Calculated properties

trigonal ordered Ga0.5Al0.5As0.5Sb0.5 (P3m1), +1% [1-100] uniaxial strain, lateral dimensions fixed; SevenNet-0+D3(BJ) (machine-learned potential); total energy per atom referenced to zero strain: 0.681 meV per atom; axial stress under uniaxial loading (tensile positive): 0.841 GPa
PbO, sheet, +1.5% biaxial strain in its plane; HSE06@PBE; computed lowest direct bandgap: 3.952 eV
monoclinic ordered W0.5Mo0.5O3 (Pm), under biaxial strain of +3.6% in the (001) plane; DFT-LDA; computed lowest direct bandgap: 2.564 eV
orthorhombic dilithium metasilicate (Cmc2_1), under biaxial strain of -3.6% in the (001) plane; DFT (PBEsol); me*: 0.55 m₀
Cd2SSe (P3m1), +0.5% biaxial strain in the (0001) plane; optB88-vdW (remark: doubtful: the differences between the cells may be largely numerical noise or rounding); me*: 0.07 m₀
trigonal FeNiPt (P3m1), under biaxial strain of -1% in the (0001) plane; r2SCAN meta-GGA; electronic density of states near the Fermi level (within about 0.2 eV): 0.738 states/eV per atom; Fermi velocity averaged over the Fermi surface: 4.590 10⁵ m/s; spin polarization ratio near the Fermi energy: -58.94 %; maximum local spin moment: 3.031 μ_B
rhombohedral Cu3KO2 (R-3m), P = 2.5 GPa; BLYP; me*: 1.29 m₀
WSeTe, sheet; DFT (PBEsol) (remark: doubtful); electron affinity: 3.97 eV
trigonal NiSn2Zn (P-3m1), P = 7.5 GPa; PET-OMat-S (machine-learned potential); atomic volume: 18.2 Å³/atom
MgZn2N2 (P-3m1); PBE+D3 (remark: doubtful: it includes the strain energy of another functional's geometry); E_form: -0.23 eV/atom
Co2HgCd (Fm-3m); revTPSS (remark: not the ground state); electronic density of states near the Fermi level (within about 0.2 eV): 1.149 states/eV per atom; Fermi velocity averaged over the Fermi surface: 2.858 10⁵ m/s; maximum local spin moment: 1.495 μ_B
cubic Cd2InPd (F-43m); MACE-MPA-0 (machine-learned potential); min. optical phonon freq. at Γ (imag. as negative): 53.85 cm-1
trigonal Al6As2PSb3 (P3m1), +2.25% biaxial strain in (0001), no Poisson relaxation; PBE0; computed energy band gap: 1.68 eV
trigonal ordered Na0.75Li0.25S (P3m1), under biaxial strain of +2% in the (0001) plane; DFT (PBEsol); total energy per atom referenced to zero strain: 3.357 meV per atom; mean biaxial stress (tension positive): 1.484 GPa
tetragonal CoNiSnZn (P4mm), under biaxial strain of -2.4% in the (001) plane; DFT (PBE); magnetic moment per atom: 0.18 μ_B/atom
Mg2C (Fm-3m); DFT (PBEsol); low-frequency dielectric constant: 16.9
rhombohedral silver sulfobromide (R3), cell parameters taken from Ag3SI; vdW-DF-cx (remark: doubtful); harmonic mean of the directional hole effective masses: 1.178 m₀
hexagonal C5Mo2TaW2 (P-6m2), P-6m2 ordered phase, 7% dissimilar pairs; DFT-LDA (remark: doubtful: it includes the strain energy of another functional's geometry); total energy with respect to the P3m1 configuration with 20% unlike-atom pairs: -0.220 meV per atom
orthorhombic ordered Ta0.5Nb0.5RuCo (Imm2), -1.5% uniaxial strain parallel to [010]; MACE-MPA-0 (machine-learned potential); total energy per atom referenced to zero strain: 2.339 meV per atom; axial stress under uniaxial loading (tensile positive): -3.496 GPa
cubic perovskite cesium cadmium tribromide; PBEsol+D3; atomic volume: 32.4 Å³/atom [observed: volume 30.28 Å³/atom (diffraction)]
tetragonal KLaO6Sn2 (P4/mmm); DFT (PBEsol); atomic volume: 13.4 Å³/atom
Zn2SSe (P-4m2); revPBE+D3(BJ); atomic volume: 20.7 Å³/atom
rhombohedral C2SiTi (R3m); DFT-LDA; atomic volume: 11.5 Å³/atom
KLaNb2O6 (P4/mmm); DFT (PBE); incompressibility: 178 GPa
cubic Cu3Fe (Fm-3m); DFT (PBE); mass per unit volume: 8.399 g/cc; mean NN distance: 2.511 Å; a-axis lattice constant: 5.798 Å; avg. NN distance at the Cu site (8 neighbors): 2.511 Å
Ga3Ge (P63/mmc); MACE-MPA-0 (machine-learned potential); atomic volume: 19.0 Å³/atom
trigonal Cu2Ni6PdSn3 (P-3m1), P = 6 GPa; DFT (PBEsol); a-axis lattice constant: 4.149 Å; unit-cell parameter c: 10.21 Å; mass per unit volume: 10.28 g/cc; mean NN distance: 2.498 Å; shortest Ni–neighbor distance in the first coordination shell: 2.475 Å; longest Ni–X distance (X = first-shell neighbor): 3.093 Å
rock-salt NbC (Fm-3m); PW91; electronic density of states near the Fermi level (within about 0.2 eV): 0.363 states/eV per atom; Fermi velocity averaged over the Fermi surface: 8.144 10⁵ m/s
sulvanite-type copper tantalum selenide, +0.8% uniaxial strain parallel to [111]; r2SCAN meta-GGA; low-frequency dielectric constant: 6.8
cuprite (red copper oxide), +4.5% uniaxial strain parallel to [110]; DFT (PBE); total energy per atom referenced to zero strain: 1.772 meV per atom; axial stress under uniaxial loading (tensile positive): 1.034 GPa
rhombohedral Co2CrFe3O8 (R-3m), under biaxial strain of -0.75% in the (0001) plane; rigid-ion Morse (force field); total energy per atom referenced to zero strain: 1.212 meV per atom; mean biaxial stress (tension positive): -2.521 GPa
hexagonal AsBr2KSn2 (P-6m2); DFT (PBE); incompressibility: 27 GPa